DFT results

InSn2I5 [I4/mcm] | r²SCAN, of the electrons alone | refractive index: 2.812 | double refraction: 0.246
monoclinic Na2MgSiS4 [No. 7] | r²SCAN, of the electrons alone, at long wavelengths | refractive index: 1.881 | double refraction: 0.010
monoclinic Na2BiSbS4 [No. 10] | r²SCAN, of the electrons alone, at long wavelengths | refractive index: 2.856 | double refraction: 0.849
rhombohedral SrZrO3 [No. 167] | r²SCAN, of the electrons alone, at long wavelengths | refractive index: 2.059 | double refraction: 0.029
rhombohedral LiSnP [No. 160] | r²SCAN, of the electrons alone | refractive index: 2.918 | double refraction: 0.694
Cs2HfF6 [P-3m1] | r²SCAN, of the electrons alone, at long wavelengths | refractive index: 1.494 | double refraction: 0.023
monoclinic CsNb(PO4)2 [No. 12] | r²SCAN, of the electrons alone, at long wavelengths | refractive index: 1.726 | double refraction: 0.130
Cs2LiAlF6 [Fm-3m] | r²SCAN, of the electrons alone, at long wavelengths | refractive index: 1.502 | double refraction: 0.000
monoclinic RbN3 [No. 12] | r²SCAN, of the electrons alone, at long wavelengths | refractive index: 1.566 | double refraction: 0.376
monoclinic Ba6B14O27 [No. 5] | r²SCAN, of the electrons alone, at long wavelengths | refractive index: 1.623 | double refraction: 0.143
orthorhombic Rb7CaLu6F27 [No. 71] | r²SCAN, of the electrons alone, at long wavelengths | refractive index: 1.405 | double refraction: 0.003
orthorhombic CuSbS2 [No. 36] | r²SCAN, of the electrons alone, at long wavelengths | refractive index: 3.330 | double refraction: 0.198
monoclinic Ba2Bi2O2S3 [No. 12] | r²SCAN, of the electrons alone, at long wavelengths | refractive index: 2.609 | double refraction: 0.822
orthorhombic LiHfNSe [No. 59] | r²SCAN, of the electrons alone | refractive index: 2.583 | double refraction: 0.438
orthorhombic ThP2O7 [No. 19] | r²SCAN, of the electrons alone, at long wavelengths | refractive index: 1.590 | double refraction: 0.007
monoclinic TaO2(ClO2) [No. 4] | PBEsol, of the electrons alone, at long wavelengths | refractive index: 2.154 | double refraction: 0.364
TlNbWO6 [Imma] | r²SCAN, of the electrons alone, at long wavelengths | refractive index: 2.370 | double refraction: 0.006
cubic Na3TaSe4 [No. 217] | r²SCAN, of the electrons alone, at long wavelengths | refractive index: 2.259 | double refraction: 0.000
rhombohedral PbCdS2 [No. 166] | PBEsol, of the electrons alone, at long wavelengths | refractive index: 3.582 | double refraction: 0.171
triclinic Hf3HF11 [No. 1] | r²SCAN, of the electrons alone, at long wavelengths | refractive index: 1.676 | double refraction: 0.125
rhombohedral Li2Pb2Te3 [No. 166] | r²SCAN, of the electrons alone, at long wavelengths | refractive index: 3.395 | double refraction: 0.405
orthorhombic SbF3 [No. 41] | r²SCAN, of the electrons alone, at long wavelengths | refractive index: 1.648 | double refraction: 0.088 [lab value: SbF3 (Ama2): refractive index 1.587 (powder, at 589 nm, least principal value, grain immersion in white light)]
rhombohedral Ca2LuAsO6 [No. 148] | r²SCAN, of the electrons alone, at long wavelengths | refractive index: 1.964 | double refraction: 0.034
triclinic InGa3Se6 [No. 1] | r²SCAN, of the electrons alone, at long wavelengths | refractive index: 2.621 | double refraction: 0.086